[LDA] 4H hexagonal silver: DOS within ~0.2 eV of EF = 0.264 states/eV per atom, average vF = 13.86 10⁵ m/s
[PBEsol] Ta2ZrC3 [P-3m1]: mean atomic volume = 11 Å³ per atom
[HSE06] Al2AsSb [P-4m2], +1.2% [001] uniaxial strain: theoretical band-gap energy = 1.4 eV
[PBEsol] TiSi3C4 [P-4m2]: compression modulus = 205 GPa
[PET-MAD-S 1.6 (machine-learned potential)] Al2GaP2As [I-4m2]: polycrystalline shear modulus in the Voigt-Reuss-Hill approximation = 45.46 GPa, isotropic Young's modulus in the Voigt–Reuss–Hill (VRH) scheme = 113.3 GPa, single-crystal elastic constant C11 = 143.9 GPa, single-crystal elastic constant C12 = 24.92 GPa, single-crystal elastic constant C13 = 54.05 GPa, single-crystal elastic constant C33 = 115.4 GPa
[rSCAN] NiTiGe half-Heusler: mean atomic volume = 15 Å³ per atom
[PBE] silicon, at a pressure of 8 GPa: theoretical minimum vertical band gap = 2.586 eV; vs experiment: Si (Fd-3m) at ambient pressure: smallest direct gap = 3.4 eV (300 K)
[PBEsol] rock salt barium telluride: polycrystalline shear modulus in the Voigt-Reuss-Hill approximation = 17.80 GPa, isotropic Young's modulus in the Voigt–Reuss–Hill (VRH) scheme = 45.07 GPa, single-crystal elastic constant C11 = 78.29 GPa, single-crystal elastic constant C12 = 8.99 GPa, single-crystal elastic constant C44 = 11.01 GPa
[PBE+D3(BJ)] HgNa2O2 [I4/mmm], biaxially strained by -3% in the (001) plane (remark: doubtful): hole conductivity effective mass (directional harmonic mean) = 1.826 m_e
[PBEsol] L12 scandium trialuminide [Pm-3m], at a pressure of 5 GPa: a-axis length = 4.006 angstrom, ρ = 3.251 g/cm^3, mean nearest-neighbour (NN) spacing = 2.833 angstrom, shortest Al–neighbor distance in the first coordination shell = 2.833 angstrom, distance from aluminum to the furthest atom in its first coordination sphere = 2.833 angstrom, (V − V0)/V0 = -4.805 %; vs experiment: ScAl3 (L12 ordered cubic, Pm-3m) at ambient pressure: a = 4.103 Å (300 K); ScAl3 (Pm-3m) at ambient pressure: density = 3.032 g/cm³ (X-ray density)
[PBEsol] D022 TaNi3 [I4/mmm]: mean atomic volume = 12 Å³ per atom; vs experiment: volume = 12.26 Å³/atom (diffraction)
[vdW-DF2] gallium phosphide: mean atomic volume = 23 Å³ per atom; vs experiment: volume = 20.24 Å³/atom (diffraction)
[PBEsol] 2H-aluminum phosphide: compression modulus = 87 GPa; vs experiment: AlP (F-43m): bulk modulus = 95 GPa
[PBEsol] CdMgSe2 [P-4m2]: polycrystalline shear modulus in the Voigt-Reuss-Hill approximation = 15.02 GPa, isotropic Young's modulus in the Voigt–Reuss–Hill (VRH) scheme = 40.94 GPa, single-crystal elastic constant C11 = 75.74 GPa, single-crystal elastic constant C12 = 31.53 GPa, single-crystal elastic constant C13 = 43.93 GPa
[PBE] GaRhRuNb [P4mm]: mean atomic volume = 15 Å³ per atom
[PBEsol] HfTa2C3 [I4/mmm] (remark: without LO-TO splitting): top zone-centre optical mode = 653 cm⁻¹